Simulation summary

[TPSS] CaPbTe2 (#123), biaxial ε_∥ = +0.8%, (001) plane: atomic volume = 34.5 A^3/atom
[PBE] Cd2B2O5 (P-1): atomic volume = 12.3 A^3/atom [experiment: volume = 11.68 Å³/atom (293 K, diffraction)]
[MACE-MPA-0 (machine-learned potential)] GeSi2O6 (C222), +1% uniaxial strain along [100]: atomic volume = 14.9 A^3/atom
[PET-MAD-S 1.6 (machine-learned potential)] In2Al2As3Bi (#6): atomic volume = 27.8 A^3/atom
[SevenNet-l3i5 (machine-learned potential)] Ta2NbC3 (#189), under 4 GPa: atomic volume = 11.8 A^3/atom
[SevenNet-l3i5 (machine-learned potential)] MoSnO4 (#65): atomic volume = 12.3 A^3/atom
[EAM (force field)] Al2Au (I4/mcm): atomic volume = 18.7 A^3/atom [experiment: Al2Au (Fm-3m): volume = 18.00 Å³/atom (diffraction)]
[PBE] wurtzite gallium monophosphide (#186), biaxial ε_∥ = -1.5%, (0001) plane: atomic volume = 20.3 A^3/atom [experiment: unstrained GaP (F-43m): volume = 20.24 Å³/atom (diffraction)]
[PBE] MoW2GeSi5 (#8): atomic volume = 13.9 A^3/atom
[PBEsol] B31 nickel monosilicide, biaxial ε_∥ = +1.2%, (001) plane: atomic volume = 11.9 A^3/atom [experiment: unstrained NiSi (Pnma): volume = 12.10 Å³/atom (diffraction)]
[PET-OMat-S (machine-learned potential)] PtAg3CuAl3 (#99): atomic volume = 15.8 A^3/atom
[PBEsol] Sr2RuNbO6 (#123), uniaxial strain ε = +1% along [001]: atomic volume = 12.5 A^3/atom
[MACE-MPA-0 (machine-learned potential)] A15 trivanadium silicide: atomic volume = 12.7 A^3/atom [experiment: volume = 13.03 Å³/atom (diffraction)]
[PBEsol] ordered HfTa0.5Nb0.5N2 (#25): atomic volume = 10.9 A^3/atom
[PET-MAD-S 1.6+D3(BJ) (machine-learned potential)] ordered In0.5AlGa0.5S3 (#146), biaxial ε_∥ = +1.2%, (11-20) plane: atomic volume = 18.6 A^3/atom
[PET-OMat-S+D3(BJ) (machine-learned potential)] ordered Ga0.625Al0.375As0.25Sb0.75 (#6): atomic volume = 27.4 A^3/atom
[LDA] Sn2OF2 (#12), uniaxial strain ε = -0.75% along [001]: atomic volume = 17.1 A^3/atom [experiment: unstrained Sn2OF2 (C2/m): volume = 18.87 Å³/atom (diffraction)]
[PBE] TaNbS5 (#107): atomic volume = 34.5 A^3/atom
[LDA] ordered Cd0.5Hg0.5S (#156), uniaxial strain ε = -2% along [11-20]: atomic volume = 24.3 A^3/atom
[PBE] Ga2AlAs2Sb (#8): atomic volume = 25.7 A^3/atom
[PBE] B1 sodium bromide: atomic volume = 27.3 A^3/atom [experiment: volume = 26.64 Å³/atom (diffraction)]
[PBE] CoIrAl2 (#123): atomic volume = 12.7 A^3/atom
[PBE] ordered Mg0.6Zn0.4O (#12): atomic volume = 9.8 A^3/atom
[PET-OMat-S (machine-learned potential)] Ni2AuSn (#123), biaxial ε_∥ = +2.4%, (001) plane: atomic volume = 15.0 A^3/atom
[LDA] HfNbSiGeO8 (#119): atomic volume = 10.8 A^3/atom
[MACE-MPA-0 (machine-learned potential)] ZrW2 (#227), biaxial ε_∥ = -3.6%, (001) plane: atomic volume = 18.2 A^3/atom [experiment: unstrained ZrW2 (Fd-3m): volume = 18.36 Å³/atom (diffraction)]
[GFN1-xTB (tight binding)] W2SSe3 (P3m1): atomic volume = 18.3 A^3/atom
[PBEsol] ScAlO3 (scandium orthoaluminate) (#161), biaxial ε_∥ = +3%, (0001) plane: atomic volume = 10.1 A^3/atom [experiment: unstrained ScAlO3 (Pnma): volume = 9.30 Å³/atom (293 K, diffraction)]
[rev-vdW-DF2] h-boron nitride (#194), biaxial ε_∥ = -0.5%, (0001) plane: atomic volume = 8.8 A^3/atom [experiment: unstrained BN (P63/mmc): volume = 9.04 Å³/atom (diffraction)]
[PET-MAD-S 1.6+D3(BJ) (machine-learned potential)] AlN (aluminium nitride) (#225): atomic volume = 8.1 A^3/atom [experiment: AlN (P63mc): volume = 10.43 Å³/atom (diffraction)]
[PBE] MoCoSi (#189): atomic volume = 12.7 A^3/atom
[rev-vdW-DF2] Ge2STe (Cm), -2.4% uniaxial strain along [100]: atomic volume = 24.7 A^3/atom